First-principles data

| Formula | Space group | System | Functional | Remark | Result | measured |
|---|---|---|---|---|---|---|
| Mn-Zn compound MnZn | #221 | Ga on the Zn site (Ga_{Zn}), 12.5% Ga | PBEsol | - | DOS near EF (about ±0.4 eV) 0.616 states/eV per atom; spin polarization near EF -43.21 %; net spin magnetization integrated over the cell 21.61 μ_B; largest single-site spin moment (m_max) 2.668 μ_B | - |
| Pt2Si3 | P63/mmc | (0001) surface, 18.1 Å film | rev-vdW-DF2 | - | DOS near EF (about ±0.2 eV) 0.318 states/eV per atom | - |
| Sc2YN3 (scandium yttrium nitride) | #139 | (110) slab, 6.9 Å film | PBEsol | - | γ_surf 1.1 J/m^2 | - |
| LaNbO4 | I41/a | - | MACE-MPA-0 (machine-learned potential) | - | volume per atom 15 Å³/atom | LaNbO4 (C2/c): volume 13.95 Å³/atom (diffraction) |
| SnS (tin sulfide) | #62 | (010) slab, 8.0 Å film | PBEsol | - | calculated bandgap energy 1.1 eV | bulk SnS (herzenbergite, Pnma): band gap 1.1 eV (indirect) |
| (110) zinc-blende AlSb surface | - | 17.6 Å film | r2SCAN | - | γ_surf 0.7 J/m^2 | - |
| (11-20) Ga5P2As3 surface | #160 | 7.9 Å film | PBEsol+D3 | - | ionization energy 5.0 eV | - |
| (10-10) Zr2AlN MAX phase surface | - | 8.4 Å film | PET-OMAD-S (machine-learned potential) | - | γ_surf 2.1 J/m^2 | - |
| HfTiSn2S8 (hafnium titanium tin sulfide) | #12 | - | MACE-MPA-0 (machine-learned potential) | - | volume per atom 23 Å³/atom | - |
| Ba3Cd2Sb4 (barium cadmium antimonide) | #12 | - | PBE | - | heat of formation -0.8 eV atom⁻¹ | - |
| CdHgSTe | #156 | - | PBEsol | - | cell length a 4.371 Å; c 7.176 Å; density ρ 6.610 g/cc; average nearest-neighbor distance 2.605 Å; average distance d_avg from Te to the 4 nearest atoms 2.774 Å | - |
| ZrHf3O8 (zirconium hafnium oxide) | #21 | - | PBEsol | doubtful: it includes the strain energy of another functional's geometry | heat of formation -3.5 eV atom⁻¹ | - |